Computed values

K$_{4}$ZnBi$_{2}$ [C222$_{1}$, No. 20], As$_\text{Bi}$, 1-in-8 replacement
functional: r²SCAN
calculated largest spacing between adjacent energy levels near the Fermi level: 0.904 eV
calculated gap between the highest occupied and lowest unoccupied levels: 0.904 eV

BaCuAs [P2$_{1}$3, No. 198], neutral Ba$_\text{i}$, simulation box of 24 atoms
functional: DD-r2SCANH
calculated largest spacing between adjacent energy levels near the Fermi level: 0.641 eV
calculated gap between the highest occupied and lowest unoccupied levels: 0.000 eV

Ga$_{2}$Se$_{2}$Te [I4$_{1}$md, No. 109], In$_\text{Ga}$, 1-in-12 replacement
functional: GGA-PBEsol
calculated largest spacing between adjacent energy levels near the Fermi level: 1.571 eV
calculated gap between the highest occupied and lowest unoccupied levels: 1.571 eV

InAl$_{3}$P$_{4}$ [Cm, No. 8]
functional: HISS
calculated largest spacing between adjacent energy levels near the Fermi level: 2.723 eV
calculated gap between the highest occupied and lowest unoccupied levels: 2.723 eV

CaO4Cl2, neutral Cl vacancy in a sheet, 28-atom cell
functional: HSE
remark: doubtful
calculated largest spacing between adjacent energy levels near the Fermi level: 2.881 eV

SiO$_{2}$ [I$\bar{4}$2d, No. 122], Li$_\text{Si}$, 12.5% Li-doped
functional: LDA
calculated largest spacing between adjacent energy levels near the Fermi level: 5.165 eV
calculated gap between the highest occupied and lowest unoccupied levels: 0.000 eV
experiment: undoped SiO2 (quartz, P3121): band gap 9.0 eV (approximate)

BeGeSb$_{2}$ [I$\bar{4}$2d, No. 122], Si$_\text{Ge}$, 1-in-10 replacement
functional: CAM-B3LYP
calculated largest spacing between adjacent energy levels near the Fermi level: 2.938 eV
calculated gap between the highest occupied and lowest unoccupied levels: 2.938 eV

monoclinic KAuCl4 [No. 14], neutral K self-interstitial (K_{i}), 24-site supercell
functional: r²SCAN
calculated largest spacing between adjacent energy levels near the Fermi level: 2.652 eV
calculated gap between the highest occupied and lowest unoccupied levels: 0.000 eV

MgVO$_{3}$ [Cmcm, No. 63], Mo$_\text{Mg}$, 16.7% Mo-doped
functional: HSE
remark: doubtful
calculated largest spacing between adjacent energy levels near the Fermi level: 1.187 eV

rhombohedral beta-CuCNS, Ga$_\text{C}$, 1-in-8 replacement
functional: LDA
remark: doubtful: the moment doesn't fit the electron count, so bands are partly filled on this k-mesh
calculated largest spacing between adjacent energy levels near the Fermi level: 1.113 eV
calculated gap between the highest occupied and lowest unoccupied levels: 0.000 eV
experiment: undoped CuCNS (beta, hexagonal (rhombohedral), R3m): band gap 3.6 eV (powder, UV-visible absorption)

Ba$_{2}$InSbSe$_{5}$ [P2$_{1}$, No. 4], Br$_\text{Se}$ (next to 1 In and 2 Sb), 1-in-20 replacement
functional: HSE
remark: doubtful: the cells may differ in a second way, such as a distortion that only some of them made, so their differences needn't come from the stated change
calculated largest spacing between adjacent energy levels near the Fermi level: 1.294 eV
calculated gap between the highest occupied and lowest unoccupied levels: 0.000 eV
experiment: undoped Ba2InSbSe5 (orthorhombic): band gap 1.92 eV

LiScAs$_{2}$O$_{7}$ [C2, No. 5], neutral H$_\text{i}$, simulation box of 33 atoms
functional: HSE
calculated largest spacing between adjacent energy levels near the Fermi level: 2.386 eV
calculated gap between the highest occupied and lowest unoccupied levels: 1.897 eV
cell spin magnetic moment: 1 μ_B
largest local spin magnetic moment μ$_{spin}$: 0.160 μ_B

In$_{2}$SnS$_{5}$ [P1, No. 1], Al$_\text{In}$ (site 1 of 2), 1-in-8 replacement
functional: r²SCAN
calculated largest spacing between adjacent energy levels near the Fermi level: 1.890 eV
calculated gap between the highest occupied and lowest unoccupied levels: 1.890 eV

LuScS$_{2}$Br$_{2}$, neutral Lu$_\text{Sc}$ in a sheet, simulation box of 36 atoms
functional: r²SCAN
calculated largest spacing between adjacent energy levels near the Fermi level: 2.708 eV
calculated gap between the highest occupied and lowest unoccupied levels: 2.708 eV

Ca4Al6O13 [I-43m], S substituting for O (3-fold site), 1 in 26
functional: LDA
calculated largest spacing between adjacent energy levels near the Fermi level: 3.315 eV
calculated gap between the highest occupied and lowest unoccupied levels: 3.315 eV

KRhTe$_{2}$ [P$\bar{3}$m1, No. 164], Co$_\text{Rh}$, 1-in-9 replacement
functional: GGA-PBEsol
calculated largest spacing between adjacent energy levels near the Fermi level: 0.412 eV
calculated gap between the highest occupied and lowest unoccupied levels: 0.412 eV